monoclinic scandia, Ti(Sc) (site 2 of 3), 1 of 18 replaced
functional: HSE
calculated largest E_g near the Fermi energy: 2.719 eV
calculated E_gap (HOMO-LUMO): 2.419 eV
total magnetic moment per cell: 1 Bohr magnetons
maximum local spin moment: 0.840 Bohr magnetons
expt.: undoped Sc2O3 (cubic, Ia-3): band gap 6.0 eV

Al4BGaP6 [P1], Pb(Al) (site 2 of 4), 1 of 8 replaced
functional: GGA-PBEsol
calculated largest E_g near the Fermi energy: 0.260 eV
calculated E_gap (HOMO-LUMO): 0.000 eV

CoO6Sc2Sn [R3], S(O) (site 1 of 2), 1 of 24 replaced
functional: r2SCANh
remark: doubtful: the cell isn't fully relaxed
calculated largest E_g near the Fermi energy: 3.527 eV
calculated E_gap (HOMO-LUMO): 3.527 eV
total magnetic moment per cell: 12 Bohr magnetons
maximum local spin moment: 2.682 Bohr magnetons

Al2Ga2Se3Te [P3m1], neutral V(Al) (site 2 of 4), periodic cell with 48 atoms
functional: PBEsol+D3(BJ)
calculated largest E_g near the Fermi energy: 0.404 eV
calculated E_gap (HOMO-LUMO): 0.000 eV

Ga8P5As3 [R3m]
functional: HSE
calculated largest E_g near the Fermi energy: 1.819 eV
calculated E_gap (HOMO-LUMO): 1.819 eV

Br3CdIn [Pnma], S(Br) (2-fold site), 1 of 24 replaced
functional: HSE
calculated largest E_g near the Fermi energy: 1.272 eV
calculated E_gap (HOMO-LUMO): 1.272 eV
total magnetic moment per cell: 1 Bohr magnetons
maximum local spin moment: 0.260 Bohr magnetons

Cs2F6NaV [R-3m], Cr(V) (site 1 of 2), 1 of 4 replaced
functional: GGA-PBEsol
remark: doubtful
calculated largest E_g near the Fermi energy: 1.179 eV

Al8PAs3Sb4 [Pm], In substituting for Al (site 7 of 8), 1 in 16
functional: GGA-PBEsol
calculated largest E_g near the Fermi energy: 0.520 eV
calculated E_gap (HOMO-LUMO): 0.520 eV

Cu3Mo2O9 [P-1], Cr(Mo) (site 2 of 2), 1 of 4 replaced
functional: HSE
calculated largest E_g near the Fermi energy: 3.088 eV
calculated E_gap (HOMO-LUMO): 3.088 eV
total magnetic moment per cell: 6 Bohr magnetons
maximum local spin moment: 0.765 Bohr magnetons

disilicon dinitride oxide [Cmc21], Rh(Si), 1 of 12 replaced
functional: MS-B86bl
calculated largest E_g near the Fermi energy: 2.734 eV
calculated E_gap (HOMO-LUMO): 0.966 eV

AlB4N3P2 [Imm2]
functional: MGGAC
calculated largest E_g near the Fermi energy: 1.518 eV
calculated E_gap (HOMO-LUMO): 1.518 eV

wurtz-stannite Cu2MgS4Si, Ga(Cu), doped with 25% gallium
functional: GLLB-SC
calculated largest E_g near the Fermi energy: 2.846 eV
calculated E_gap (HOMO-LUMO): 2.846 eV
expt.: undoped Cu2MgS4Si (orthorhombic, Pmn21): band gap 3.2 eV

PZT 75/25 [Cm]
functional: HSE
calculated largest E_g near the Fermi energy: 4.013 eV
calculated E_gap (HOMO-LUMO): 4.013 eV

Bi2K4Zn [C2221], Sb(Bi), 1 of 8 replaced
functional: r²SCAN
calculated largest E_g near the Fermi energy: 0.943 eV
calculated E_gap (HOMO-LUMO): 0.943 eV

Sc2InAl3N6 [Pmm2]
functional: DD-r2SCANH
calculated largest E_g near the Fermi energy: 2.714 eV
calculated E_gap (HOMO-LUMO): 2.714 eV

In3GaAs4 [P-4m2]
functional: HSE
calculated largest E_g near the Fermi energy: 0.477 eV
calculated E_gap (HOMO-LUMO): 0.477 eV
expt.: In0.75Ga0.25As (alloy, F-43m): band gap 0.57 eV (12 K, band-to-band photoluminescence peak)

α-lead(II) oxide, Ir(Pb), 1 of 16 replaced
functional: HSE
calculated largest E_g near the Fermi energy: 1.264 eV
calculated E_gap (HOMO-LUMO): 1.264 eV
total magnetic moment per cell: 1 Bohr magnetons
expt.: undoped PbO (α-PbO litharge, tetragonal, P4/nmm): band gap 1.92 eV

Cs3O5Re [Cmcm], neutral V(O) (site 1 of 3), periodic cell with 36 atoms
functional: DD-r2SCANH
calculated largest E_g near the Fermi energy: 3.782 eV
calculated E_gap (HOMO-LUMO): 3.782 eV

Mo3Se4 [R-3]
functional: r²SCAN
calculated largest E_g near the Fermi energy: 1.282 eV
calculated E_gap (HOMO-LUMO): 0.049 eV
expt.: band gap 0 eV (Chevrel phase, a metal, no gap)

CaO4Sr3 [Cmmm]
functional: HSE
calculated largest E_g near the Fermi energy: 4.816 eV
calculated E_gap (HOMO-LUMO): 4.816 eV

O5TaV [Pnma], Ru(V), 1 of 4 replaced
functional: r²SCAN
calculated largest E_g near the Fermi energy: 0.865 eV
calculated E_gap (HOMO-LUMO): 0.111 eV

Cs2PSe5 [P-1], neutral V(Cs) (8-fold site), periodic cell with 32 atoms
functional: HSE
calculated largest E_g near the Fermi energy: 2.386 eV
calculated E_gap (HOMO-LUMO): 0.000 eV

CCu8Se15Sn4Zn4 [Cm]
functional: HSE
calculated largest E_g near the Fermi energy: 0.262 eV
calculated E_gap (HOMO-LUMO): 0.000 eV

MgSnC2O6 [R-3], neutral Sn vacancy, 40-atom cell
functional: AM05
calculated largest E_g near the Fermi energy: 2.207 eV
calculated E_gap (HOMO-LUMO): 2.207 eV